Measurements on O4TaY (P2/c) at ambient pressure find a volume of 12.22 Å³/atom (diffraction). SevenNet-0 (machine-learned potential) gives O₄TaY (space group P-4m2, No. 115) (P = 2.5 GPa) an average volume per atom of 11.4 Å3/atom.
DFT (PBEsol) gives alpha-NbPd₃ a reflectivity at 589 nm of 54.45 %, an index of refraction n for 589 nm light of 4.982, a k (589 nm) of 2.821, an index of refraction n for 193 nm light of 0.937 and a k (193 nm) of 2.292.
DFT (PBEsol) gives AsCa₂Cu₂Sb (space group Pmmn, No. 59) an average volume per atom of 20.9 Å3/atom.
HSE06 hybrid DFT predicts that Ag₂Br₂I₂Zn (space group P1, No. 1) has a bulk modulus of 13 GPa.
evGW0@r2SCAN predicts that BMg₃N₃ (space group P4/mmm, No. 123) (under uniaxial strain of +1% in the [001] direction) has a calculated minimum vertical band gap of 2.318 eV.
DFT-LDA gives AgCo₄Cu₂Ir (space group P3m1, No. 156) (remark: doubtful: it includes the strain energy of another functional's geometry) a formation energy per atom of 0.44 eV atom⁻¹.
DFT (PBEsol) gives LiMnRu₂ (space group R-3m, No. 166) (P = 12 GPa) a mean density of states in a window of roughly ±0.4 eV centred on EF of 0.971 states/eV per atom and a maximum site-projected spin moment of 1.179 Bohr magnetons.
r2SCAN+rVV10 gives Hf2Mo2C3 (space group R-3m) a mean density of states in a window of roughly ±0.2 eV centred on EF of 0.504 states/eV per atom.
When InSb (F-43m) is measured, the shear modulus is 22.1 GPa (isotropic average of measured elastic constants). When InSb (zincblende, F-43m) is measured, the Young's modulus is 61.9 GPa (isotropic polycrystal average). PET-OMat-S+D3(BJ) (machine-learned potential) predicts that wurtzite InSb has a G_VRH of 16.69 GPa, a Young's modulus (Voigt–Reuss–Hill average) of 43.62 GPa, an elastic stiffness constant C11 of 61.39 GPa, an elastic stiffness constant C12 of 31.42 GPa, an elastic stiffness constant C13 of 18.25 GPa and an elastic stiffness constant C33 of 80.81 GPa.
r2SCAN meta-GGA gives ZnPbTe2 (space group P4/mmm) a formation energy per atom of -0.24 eV atom⁻¹.
PET-OMat-S (machine-learned potential) gives rhombohedral KNbO3 (space group R3m) (+2% biaxial strain in the (10-10) plane, other dimensions held) a strain energy per atom of 7.146 meV per atom and an avg. in-plane stress (+ = tension) of 3.824 GPa.
HSE06+D3(BJ) predicts that C₂N₂Se (space group Cmce, No. 64) (P = 2 GPa) has a calculated bandgap energy of 4.57 eV.
r2SCAN meta-GGA gives GeMg₂PbSr (space group I4mm, No. 107) a formation energy per atom of -0.47 eV atom⁻¹.
MACE-MPA-0 (machine-learned potential) gives Bi₆O₈S (space group R-3, No. 148) a formation energy per atom of -1.26 eV atom⁻¹.
HSE06 hybrid DFT predicts that ZnGeO3 (space group R-3c) (on the lattice of ZnSnO3) has a calculated minimum vertical band gap of 1.635 eV and a hole conductivity effective mass (directional harmonic mean) of 3.509 m_e.
MACE-MPA-0 (machine-learned potential) gives MnIr2Al3 (space group P4/mmm) a formation energy per atom of -0.73 eV atom⁻¹.
DFT (PBEsol) gives MnSc₂Zn (space group Cmmm, No. 65) (parallel spin configuration) an average volume per atom of 17.0 Å3/atom.
r2SCAN meta-GGA predicts that Al₂BiIn₈P₈Sb (space group Pm, No. 6) has an average volume per atom of 26.6 Å3/atom.
r2SCAN+D3(BJ)-ATM gives C₁₀H₂CuF₁₂O₄ (space group P-1, No. 2) a maximum site-projected spin moment of 0.660 Bohr magnetons.
When unstrained CrPTi (P-62m) is measured, the volume is 12.96 Å³/atom (diffraction). DFT (PBEsol) predicts that CrPTi (space group P-62m, No. 189) (biaxially strained by +0.8% in the (0001) plane) has an average volume per atom of 12.5 Å3/atom.
HSE06 hybrid DFT gives Bi₂KO₆Ru (space group R3, No. 146) (biaxially strained by -1.2% in the (0001) plane) a net magnetic moment μ of 0.30 μB per atom.
HLE17 gives Bi₂IS₄Sc (space group C2/m, No. 12) a calculated bandgap energy of 1.80 eV.
Experimentally, C5H10N2NiO8 (P-1) has a volume of 9.37 Å³/atom (200 K, diffraction). rVV10 predicts that C₅H₁₀N₂NiO₈ (space group P-1, No. 2) has an average volume per atom of 9.3 Å3/atom.
HSE06 hybrid DFT predicts that AlLiSe₄Zn₂ (space group I-4, No. 82) (at the lattice parameters of LiCd₂AlSe₄) has a bulk modulus of 31 GPa.